DFT results

PBE0 run on HfTi3O8 (space group Cm), +1% biaxial strain in the (100) plane finished: calculated bandgap = 4.39 eV
HSE06+D3(BJ) run on Ag2PF8 (space group C2/m) finished: calculated bandgap = 0.00 eV
r2SCAN+D3(BJ) run on Bi2Te3 (space group No. 5) finished: calculated bandgap = 0.66 eV; vs expt.: Bi2Te3 (rhombohedral tetradymite, R-3m): band gap = 0.15 eV (spectroscopy)
rVV10 run on C8H8BrNO2 (space group P21) finished: calculated bandgap = 2.29 eV
HSE run on Ag3Cl5 (space group No. 12), +3% uniaxial deformation along [010], cell otherwise fixed finished: calculated bandgap = 0.00 eV
GAM run on GaCr3C2 (space group No. 194) finished: calculated bandgap = 0.00 eV
B3PW91 run on SnSrCu2Se4 (space group No. 121) (remark: doubtful: it relaxed to a cell whose proportions differ from the given one's by over 8%) finished: calculated bandgap = 1.72 eV
r2SCAN+D3(BJ) run on C7H10O5 (space group No. 4) finished: calculated bandgap = 4.97 eV
rev-vdW-DF2 run on rhombohedral S (space group No. 148), +2.25% equibiaxial strain in (0001) finished: calculated bandgap = 1.63 eV; vs expt.: unstrained S (Fddd): band gap = 2.5 eV
GW (G0W0@PBE) run on BN (space group F-43m), +1% biaxial strain in the (111) plane finished: calculated bandgap = 6.05 eV; vs expt.: unstrained BN (cubic, F-43m): band gap = 6.1 eV
HSE run on LiSbSe2 (space group No. 166) finished: calculated bandgap = 1.02 eV
B3LYP run on Ag2SiO3 (space group No. 19), +0.75% equibiaxial strain in (001) finished: calculated bandgap = 2.44 eV